crystal & space group & case & functional & remark & cell volume per atom [Å^3/atom] & experimental value \\
\hline
TiO2(B) & C2/m & -0.75% uniaxial strain along [010] & GFN1-xTB (tight binding) & - & 10.5 & unstrained TiO2 (P42/mnm): volume = 10.39 Å³/atom (300 K, diffraction) \\
B2 RuAl & Pm-3m & at 4 GPa & LDA & - & 12.7 & RuAl (Pm-3m) at ambient pressure: volume = 13.39 Å³/atom (diffraction) \\
cubic MgMn & Pm-3m & - & WC & not the ground state & 15.6 & - \\
B1 LaS & - & - & SevenNet-0 (machine-learned potential) & - & 25.4 & volume = 24.24 Å³/atom (diffraction) \\
trigonal Te & P3221 & - & revPBE+D3(BJ) & - & 30.7 & volume = 33.99 Å³/atom (diffraction) \\
monoclinic ordered Ga0.5Al0.5As & Cm & - & LDA & - & 22.3 & - \\
orthorhombic PbSi7 & Amm2 & - & PET-OMat-S (machine-learned potential) & - & 22.5 & - \\
trigonal ordered Cd0.5Zn0.5S & P3m1 & - & SevenNet-l3i5 (machine-learned potential) & - & 23.1 & - \\
cubic MgZnGa4N4F4 & F-43m & - & SevenNet-0 (machine-learned potential) & - & 12.5 & - \\
orthorhombic Ba3Ti2SnO9 & Cmm2 & - & r²SCAN & - & 13.4 & - \\
cubic TlSnF3 & Pm-3m & at 4.5 GPa & GGA-PBEsol & - & 18.3 & - \\
tetragonal SrAl2ZrO6 & P4/mmm & at 2 GPa & PET-MAD-S 1.6+D3(BJ) (machine-learned potential) & - & 9.9 & - \\
Co3O4 & Fd-3m & - & GGA-PBEsol & not the ground state & 9.1 & volume = 9.37 Å³/atom (diffraction) \\
Ti2SC MAX phase & - & - & MACE-MPA-0 (machine-learned potential) & - & 12.6 & volume = 12.49 Å³/atom (diffraction) \\
monoclinic Hf2Zr4C3N3 & C2/m & biaxial ε∥ = +1.2%, (100) plane & GGA-PBE & - & 12.7 & - \\
cubic CdPb3Te4 & Pm-3m & - & GGA-PBEsol & - & 31.9 & - \\
tetragonal Cs2CaSnBr6 & P4/mmm & at 2 GPa & GGA-PBE & - & 36.7 & - \\
cubic Ni2InSb & Fm-3m & at 2 GPa & MACE-MPA-0 (machine-learned potential) & - & 16.1 & - \\
ScAlO3 & R3 & R3 order with 50% unlike pairs & GGA-PBEsol & - & 10.1 & ScAlO3 (Pnma): volume = 9.30 Å³/atom (diffraction) \\
rhombohedral ordered Ge1.5Si1.5N4 & R-3m & biaxial ε∥ = +0.5%, (0001) plane & SevenNet-0 (machine-learned potential) & - & 9.4 & - \\
rutile-type WO2 & - & biaxial ε∥ = +2.4%, (001) plane & GGA-PBEsol & - & 11.4 & unstrained WO2 (P21/c): volume = 11.09 Å³/atom (diffraction) \\
tetragonal Mg3Ag13 & P4mm & biaxial ε∥ = -2%, (001) plane & EAM (force field) & - & 17.7 & - \\
trigonal ordered Ga0.5Al0.5N & P3m1 & biaxial ε∥ = +1.6%, (0001) plane & GGA-PBEsol & - & 11.2 & - \\
SC16 AlAs & - & - & GGA-PBE & - & 21.7 & AlAs (F-43m): volume = 22.67 Å³/atom (diffraction) \\
monoclinic Sc4In3N7 & C2/m & uniaxially strained by +2% along [010] & SevenNet-l3i5 (machine-learned potential) & - & 12.3 & - \\
SiGe3 & P-4m2 & +1.2% biaxial strain in the (001) plane & GGA-PBEsol & - & 22.5 & - \\
orthorhombic GaAl2N3 & Immm & biaxial ε∥ = -1%, (001) plane & GGA-PBE & - & 8.7 & - \\
orthorhombic ordered GaAs0.75Sb0.25 & Pmm2 & - & GFN1-xTB (tight binding) & - & 25.2 & - \\
orthorhombic HfZrPdPtSi2 & Pmc2_1 & - & CHGNet 0.3.0 (machine-learned potential) & - & 16.5 & - \\
trigonal ordered AlP0.5Sb0.5 & P3m1 & - & PET-OMAD-S (machine-learned potential) & - & 24.5 & - \\
NiAs-type PtBi & - & - & PET-OMAD-S (machine-learned potential) & - & 22.6 & volume = 22.13 Å³/atom (diffraction) \\
tetragonal NaSnSb & P4/nmm & - & GGA-PBE & - & 34.4 & - \\